Q: What does MACE-MPA-0 (machine-learned potential) give for RuPdSi2 (Fm-3m)?
A: The longitudinal speed of sound in a polycrystal is 5.470 km/s, the transverse speed of sound in a polycrystal is 1.502 km/s and the elastic Debye temperature is 215.4 K.

Task: estimate the HISS result for ordered Ba0.5Sr0.5Bi5 (C2/m, #12) (shear strain of +2.25% between the [010] and [100] directions) (remark: doubtful: it relaxed to a cell whose proportions differ from the given one's by over 8%).
Answer: calculated band gap 0.00 eV

Task: estimate the mTASK result for TlInCd2F4Cl2 (I4mm, #107).
Answer: mean electron effective mass 0.55 m_e

Task: estimate the DFT-HSE06 result for ordered Ga0.2Al0.8As (I-4, #82).
Answer: calculated smallest direct gap 2.566 eV

Task: estimate the DFT-r2SCAN result for CsKBrI (R3m, #160) (uniaxial strain ∥ [0001]: +1%).
Answer: static dielectric constant 5.2

Q: What does DFT-HSE06 give for Fe7Ga (I4/mmm, #139) (+3% (110) biaxial strain, out-of-plane dimension fixed)?
A: The net magnetic moment is 2.59 μB/atom.

Task: estimate the DFT-r2SCAN result for MgTiGa2 (P4/mmm, #123).
Answer: volume 16.2 Å³/atom

Q: What does DFT-r2SCAN give for Y2LuAlO (P4/mmm, #123) (at p = 10 GPa) (remark: without LO-TO splitting)?
A: The highest zone-center phonon frequency is 504 cm-1.

Q: What does DFT-PBEsol give for K2MgTiTe4 (I-42m, #121)?
A: The lowest optical phonon at the zone centre (negative if imaginary) is 52.07 cm⁻¹.

Q: What does TM give for nickel monoboride (Pnma, #62)?
A: The formation energy is -0.31 eV/atom.
As measured, NiB (orthorhombic, Cmcm) has a formation enthalpy of -46.4 kJ/mol (298 K).

Task: estimate the DFT-HSE06 result for orthorhombic indium monosulfide (Pnnm, #58).
Answer: calculated band gap 1.62 eV
In experiments on InS (Pnnm), the band gap is 2.11 eV (orthorhombic, single crystal, 10 K, optical absorption).

Task: estimate the r2SCAN0 result for Pb2ZnO3 (Immm, #71).
Answer: volume 15.3 Å³/atom